First-principles data

Calculations on La4Zn3Ga (R-3m) with PET-OMat-S (machine-learned potential) yield a bulk elastic modulus of 45 GPa.
With optB88-vdW, we obtain for Y₄PtAl₃ (Pmm2) a density of electronic states g(E) within roughly 0.4 eV on either side of the Fermi level of 0.869 states/eV per atom.
With SCAN+rVV10, we obtain for Re(Ag) in Ag (1/27 substitution) (remark: doubtful) a density of electronic states g(E) within roughly 0.4 eV on either side of the Fermi level of 0.323 states/eV per atom, a cell spin magnetic moment of 2.351 μ_B and a largest atomic spin magnetic moment of 1.946 μ_B.
With r2SCAN, we obtain for Co₂Pt₄CuAl (Cm) an average volume per atom of 13.8 Å³/atom.
Calculations on an ultrathin sheet of Mn₂Ga₂Se₅ (P3̄m1) (1 monolayer) with LDA (remark: not the ground state) yield a magnetization M of 1.05 μB/atom.
Calculations on a neutral Mg vacancy in MgCd3STe3 (R3m) (32-atom cell) with r2SCAN yield a theoretical widest DOS gap near the Fermi level E_F of 0.875 eV and a theoretical energy of the lowest unoccupied state relative to the highest occupied state of 0.000 eV.
With r2SCAN+D3(BJ), we obtain for Hf3ZrCl8 (Cm) a formation energy of -1.91 eV per atom.
Calculations on Si(Al) in Ti₇Al (Fm3̄m) (1/4 substitution) with r2SCAN yield a lattice parameter a of 8.140 Å, an average bond length at the dopant site (12 nearest neighbors) of 2.821 Å and a change in cell volume per atom of -0.947 %.
With PBEsol, we obtain for Ca₂ScBiO₆(010) (P2₁/c) (8.6 Å slab) an IP of 6.08 eV.
With PBEsol, we obtain for YMo2W2Cu3O12 (C2/m) a magnetization M of 0.03 μB/atom.
With HSE06, we obtain for Hf₄NO (P2₁/c) (remark: doubtful: it includes the strain energy of another functional's geometry) a formation energy of -1.53 eV per atom.
With r2SCAN, we obtain for PdIn₂ (I4/mcm) a bulk elastic modulus of 87 GPa.
Calculations on NiCuIn₃ (P3m1) with r2SCAN yield a lattice parameter a of 4.463 Å and a unit-cell edge length c of 5.291 Å.
With PBEsol, we obtain for a neutral Ir-on-Ti antisite in Ti2Ir6B (P4/mmm) (36-atom cell, from the pure elements) an E_f of 4.76 eV.
With SOGGA, we obtain for a (100)-oriented film of CaPtAl (about 7 Å thick, with tin in place of the outermost aluminum) a theoretical band-gap energy of 0.00 eV.
With r2SCAN, we obtain for Zn substituting for Pd (12-fold site) in Pd5InSb (P4/mmm) (1 in 20) a substitution energy E_sub of 0.52 eV.
Calculations on the (001) surface of NpSb (Fm-3m) (12.2 Å film) with PBEsol+D3(BJ)-ATM (remark: doubtful: it includes the strain energy of another functional's geometry) yield an E_surf of 1.26 J/m2.
Calculations on Va(Cr)⁰ in Cs₂NaCrF₆ (Fm3̄m) (40 atoms per supercell) with r2SCAN yield a cell spin magnetic moment of 6 μ_B and a largest atomic spin magnetic moment of 1.868 μ_B.
Calculations on RuNi₂Cu(112̄0) (R3m) (3.8 Å slab) with r2SCAN (remark: doubtful) yield a density of electronic states g(E) within roughly 0.2 eV on either side of the Fermi level of 0.854 states/eV per atom.
With TASK, we obtain for Br(Se) (site 1 of 2) in MgAg₂SiSSe₃ (Cm) (1/12 substitution) a cell spin magnetic moment of 0.992 μ_B and a largest atomic spin magnetic moment of 0.316 μ_B.
Calculations on ScPtAl(001) (Pnma) (15.0 Å slab) with HSE12s+SOC (remark: doubtful: it includes the strain energy of another functional's geometry) yield an E_surf of 1.79 J/m2.
Calculations on Na(Ta) (3-fold site) in hexagonal perovskite Ba₅Ta₄O₁₅ (1/4 substitution) with SOGGA yield a cell spin magnetic moment of 4.004 μ_B and a largest atomic spin magnetic moment of 0.901 μ_B.
With MACE-MPA-0 (machine-learned potential), we obtain for Zr₅TiN₆ (P6̄) a Hill shear modulus of 91.50 GPa, a Young's modulus E in the Hill approximation of 240.4 GPa, an ω_max(Γ) of the simulation cell of 596.5 cm⁻¹, an energy relative to the composition-weighted average of TiN and ZrN in their P6̄2m forms of 24.45 meV/atom, a polycrystalline Poisson's ratio ν (Hill average) of 0.314 and a longitudinal sound speed in the polycrystalline material of 7.268 km/s.
With r2SCAN, we obtain for Ir4InSe8 (F-43m) a density of electronic states g(E) within roughly 0.4 eV on either side of the Fermi level of 0.511 states/eV per atom.
With r2SCAN, we obtain for HfZr₂N(010) (Immm) (6.6 Å slab) a work function φ of 3.46 eV.
With PBEsol, we obtain for VFeGa(110) (I4mm) (18.1 Å slab) an E_surf of 2.03 J/m2.
Calculations on Pt₅Pd(110) (P4/mmm) (5.9 Å slab) with GAM yield a work function φ of 5.33 eV.
With r2SCAN+D3(BJ), we obtain for N(S) (next to 3 Hf) in HfSn₂S₂Se₄ (P3m1) (1/8 substitution) a lattice parameter a of 3.736 Å, a unit-cell edge length c of 18.25 Å, an average bond length at the dopant site (3 nearest neighbors) of 2.065 Å and a change in cell volume per atom of -1.831 %.
With HSE12s, we obtain for the (110) surface of LiO (Pnma) (7.9 Å film) a theoretical min. direct gap of 4.559 eV. As measured, bulk LiO (P63/mmc) has an optical gap of 3.0 eV (powder, 295 K, UV/Vis diffuse reflectance).
Calculations on Cu(Zn) in CdZn₂S₂Te (Imm2) (with 25% copper) with DD-RSH-CAM yield a theoretical energy of the lowest unoccupied state relative to the highest occupied state of 0.000 eV.
With HSE06, we obtain for vanadium substituting for uranium in K₄BaU₃O₁₂ (Im3̄m) (1/6 substitution) a theoretical widest DOS gap near the Fermi level E_F of 2.360 eV, a theoretical energy of the lowest unoccupied state relative to the highest occupied state of 0.000 eV, a cell spin magnetic moment of 1 μ_B and a largest atomic spin magnetic moment of 0.173 μ_B.
Calculations on Sr₆Au₉Ag₃Al₁₀Cd₂ (P2) (long dopant–dopant distance) with PBEsol yield a density of electronic states g(E) within roughly 0.4 eV on either side of the Fermi level of 0.470 states/eV per atom.